1. Ir1 Ru1 Y1 (Imma), +3% biaxial strain in the (001) plane: r2SCAN average volume per atom 18.1 Å³ per atom
2. Au2 Ba1 Y1 (P4/mmm): r2SCAN formation enthalpy -0.82 eV atom⁻¹
3. carobbiite (potassium fluoride), -0.8% biaxial strain in the (111) plane: HSE06+BSE lowest direct exciton binding energy 1.672 eV, first bright exciton energy E$_{X}$ 6.456 eV, RI at 589 nm (incl. excitons) 1.482; vs measured: unstrained KF (Fm-3m): exciton binding energy = 0.9 eV, refractive index = 1.361 (at 589 nm)
4. Ag4 Sb2 Sr1 (R-3m), +3% uniaxial strain along [11-20], other dimensions held: HSE06 calculated E$_{g}$ 0.00 eV
5. Cu2 Ge1 O4 (C2/c), +2.4% uniaxial strain along [100]: r2SCAN+D3(BJ) maximum spin magnetic moment on a single atom 0.688 μ_B; vs measured: Cu2 Ge1 O4 (I41/amd): ordered moment = 0.89 μB (for Cu, roughly, at 2 K, by neutron diffraction, on a powder)
6. Fe3 Ga1 (Immm), +2% uniaxial strain along [010]: PBEsol (remark: without LO-TO splitting) highest Γ-point phonon frequency 303 1/cm
7. MoN2 (P-6m2), at 8 GPa: DD-RSH-CAM calculated lowest direct band-gap energy E$_{dir}$ 1.680 eV
8. monoclinic Ga2S3 (Cc), -0.5% uniaxial strain along [010]: HSE06 lowest zone-center optical phonon frequency (negative if imaginary) 73.10 1/cm
9. Co1 Cu2 Ni1 (C2/m): HSE03 DOS near E$_{F}$ (about ±0.4 eV) 0.267 states/eV per atom, spin polarization near the Fermi level -15.94 %, maximum spin magnetic moment on a single atom 2.134 μ_B
10. Ti3N4 (C2/m): LDA Debye temperature from elastic constants 863.4 K
11. K1 Na2 P1 S4 (I-42m): PBEsol electron effective mass 0.69 m_0
12. Cd1 Ge1 In2 Sr1 (I4mm): r2SCAN+SOC formation enthalpy -0.35 eV atom⁻¹
13. Y2Cl2I3Br (P1): PBE0-1/3 calculated E$_{g}$ 5.32 eV
14. C1 Si1 Sn6 (P3m1), +1.5% biaxial strain in the (0001) plane, other dimensions held: BEEF-vdW calculated E$_{g}$ 0.00 eV
15. magnetite (iron(II,III) oxide), +3% uniaxial strain along [001]: PBEsol DOS near E$_{F}$ (about ±0.4 eV) 0.867 states/eV per atom, spin polarization near the Fermi level -93.11 %, maximum spin magnetic moment on a single atom 3.172 μ_B; vs measured: unstrained Fe3O4 (Fd-3m): ordered moment = 3.82 μB (single crystal, for Fe, 298 K, A (tetrahedral) site, 1.2% Ti, room temperature uncertain)
16. K5H3F2 (C2/m): HSE06 electron effective mass 0.94 m_0
17. Cl5 Cs2 Ge1 I1 (I4mm): BEEF-vdW (remark: without LO-TO splitting) highest Γ-point phonon frequency 272 1/cm
18. silicon (Si) (Ia-3), +0.5% biaxial strain in the (110) plane: PET-OMat-S (machine-learned potential) (remark: metallic, and in good metals electrons carry most of the heat; the lattice part leaves out scattering by electrons, so may be too high) lowest zone-center optical phonon frequency (negative if imaginary) 165.5 1/cm, lattice thermal conductivity at room temperature, averaged over x, y and z 27.18 W/m·K, direction-averaged lattice contribution to the thermal conductivity at room temperature with every element isotopically pure 27.88 W/m·K; vs measured: unstrained Si (Ia-3): thermal conductivity = 20 W/(m K) (polycrystal, 300 K, measured total)
19. Ga2TeSe (R-3m): PBEsol bulk elastic modulus 62 GPa
20. MoS2 (R-3m): rVV10 average volume per atom 18.4 Å³ per atom; vs measured: MoS2 (R3m): volume = 17.68 Å³/atom (diffraction)
21. TaNbCSe2 (C2/m): r2SCAN+D3(BJ) lowest zone-center optical phonon frequency (negative if imaginary) 100.6 1/cm
22. Al1 Rh7 (Fm-3m): PBEsol bulk elastic modulus 274 GPa
23. Co1 Fe1 Si1 W1 (F-43m): BEEF-vdW calculated E$_{g}$ 0.00 eV
24. Pb2Hg4Se3S3 (P1): PET-OMAD-S (machine-learned potential) formation enthalpy -0.23 eV atom⁻¹
25. Ca4MgTe4S (Immm): HSE06 highest Γ-point phonon frequency of the simulation cell 269.1 1/cm
26. LiCaAs (P63/mmc): r2SCAN formation enthalpy -1.22 eV atom⁻¹
27. Cl6 Na2 Rb1 Rh1 (R3): PBEsol elastic tensor component C$_{33}$ 21.55 GPa, elastic tensor component C$_{44}$ 5.06 GPa, Poisson's ratio (Voigt–Reuss–Hill average) 0.302, speed of sound (longitudinal, polycrystalline) 2.870 km/s, polycrystalline shear wave velocity 1.528 km/s, Debye temperature from elastic constants 169.9 K
28. Mo2 S1 Se2 Te1 (Pm), +2% biaxial strain in the (001) plane: r2SCAN+D3(BJ) lowest zone-center optical phonon frequency (negative if imaginary) 102.6 1/cm
29. ordered Sn$_{0.4}$Si$_{0.1}$Ge$_{0.5}$ (R3m), at 0.5 GPa: PET-OMAD-S (machine-learned potential) (remark: without LO-TO splitting) highest Γ-point phonon frequency 362 1/cm
30. Ag1 Ga5 S4 Se4 (P-42m): r2SCAN+D3(BJ)-ATM harmonic mean of the directional hole effective masses 0.793 m_0
31. Ca3PbTe2Br4 (Pm): r2SCAN+rVV10 mean nearest-neighbour (NN) distance of lead for a coordination number of 6 3.139 Å, mean nearest-neighbour (NN) distance of calcium for a coordination number of 6 3.043 Å
32. hcp aluminum (P6$_{3}$/mmc), +1.6% uniaxial strain along [0001], other dimensions held: MS2 DOS near E$_{F}$ (about ±0.2 eV) 0.409 states/eV per atom, ⟨v$_{F}$⟩ 15.43 10⁵ m/s, uniaxial stress (+ tensile, − compressive) 1.710 GPa